compound & symmetry & system & theory & volume per atom [A^3/atom] & measured \\
\hline
Mg2Sn2HgTe5 & Cm & - & PET-OMAD-S (machine-learned potential) & 28 & - \\
stannite-type copper zinc tin sulphide & - & - & r2SCAN meta-GGA & 20 & Cu2ZnSnS4 (I-4): volume = 20.02 Å³/atom (293 K, diffraction) \\
PrMo2Si2C & P4/mmm & -1.5% biaxial strain in the (001) plane & r2SCAN meta-GGA & 16 & unstrained PrMo2Si2C (P4/mmm): volume = 16.01 Å³/atom (295 K, diffraction) \\
C3H6Cl6Si3 & P-1 & at 2 GPa & r²SCAN+D3(BJ)-ATM & 15 & C3H6Cl6Si3 (P-1) at ambient pressure: volume = 17.37 Å³/atom (293 K, diffraction) \\